Calculated properties

hybrid DFT (HSE06) gives rhombohedral CaRuO$_3$ (calcium ruthenium oxide) (R$\bar{3}$) a computed band gap of 2.17 eV. In experiments on CaRuO3 (Pnma), the band gap is 0 eV (a metal, no gap).

hybrid DFT (HSE06) predicts that monoclinic O6 Si2 Sn1 Zn1 (C2/c) has a computed band gap of 4.25 eV.

DFT (r2SCAN) gives monoclinic N1 Sc3 Te3 (P2$_1$/c) a computed band gap of 0.85 eV.

hybrid DFT (HSE06) gives triclinic C$_{18}$H$_{12}$CrF$_6$ (P$\bar{1}$) a computed band gap of 2.69 eV.

hybrid DFT (HSE06) predicts that orthorhombic Ce$_2$PdS$_4$ (cerium palladium sulfide) (Fdd2) has a computed band gap of 0.32 eV.

hybrid DFT (HSE06) gives cubic Sr$_2$TiSnO$_6$ (strontium titanium tin oxide) (Fm$\bar{3}$m) a computed band gap of 4.85 eV.

hybrid DFT (HSE06) predicts that monoclinic Ag$_3$MgCl$_8$ (silver magnesium chloride) (C2/m) has a computed band gap of 0.71 eV.

DFT (r2SCAN) gives trigonal BaMgIn$_2$Ga$_2$ intermetallic (P$\bar{3}$m1) a computed band gap of 0.00 eV.

hybrid DFT (HSE06) predicts that monoclinic Li$_2$Ag$_3$PuO$_6$ (lithium silver plutonium oxide) (C2/m) has a computed band gap of 1.75 eV.

hybrid DFT (HSE06) predicts that NaCaYH6 (P-6) has a computed band gap of 4.18 eV.

hybrid DFT (HSE06) gives orthorhombic ScAlTe$_3$ (scandium aluminum telluride) (Ama2) a computed band gap of 1.37 eV.

hybrid DFT (HSE06) gives tetragonal Br5 Cl1 K2 Re1 (I4mm) a computed band gap of 2.57 eV.

hybrid DFT (HSE06) gives Ca3MoO6 (C2/m) a computed band gap of 3.73 eV.

hybrid DFT (HSE06) gives CsCeSnS4 (P21/m) a computed band gap of 3.11 eV.

hybrid DFT (HSE06) predicts that triclinic F6 O2 P1 Sb1 (P$\bar{1}$) has a computed band gap of 6.92 eV.

hybrid DFT (HSE06) gives triclinic Ba$_2$ScPuO$_6$ (barium scandium plutonium oxide) (P$\bar{1}$) a computed band gap of 2.94 eV.

hybrid DFT (HSE06) predicts that tetragonal CaTe$_2$ (calcium telluride) (I4/mcm) has a computed band gap of 0.64 eV.

hybrid DFT (HSE06) gives monoclinic RhSnTe (rhodium tin telluride) (P2$_1$/c) a computed band gap of 0.51 eV.

hybrid DFT (HSE06) predicts that trigonal Ag3 C6 K1 Mn1 N6 (P312) has a computed band gap of 3.24 eV.

DFT (r2SCAN) gives Y4PdSn3 (Pmm2) a computed band gap of 0.00 eV.

hybrid DFT (HSE06) gives monoclinic C$_{16}$H$_{18}$N$_2$O$_3$ (P2$_1$) a computed band gap of 4.27 eV.

DFT (r2SCAN) gives Nb4Mo2Ga3C3 (C2/c) a computed band gap of 0.00 eV.

hybrid DFT (HSE06) predicts that triclinic Co2 Fe1 Mn3 O24 P6 (P1) has a computed band gap of 2.09 eV.

hybrid DFT (HSE06) predicts that triclinic C$_{16}$H$_{17}$NO$_6$ (P$\bar{1}$) has a computed band gap of 2.97 eV.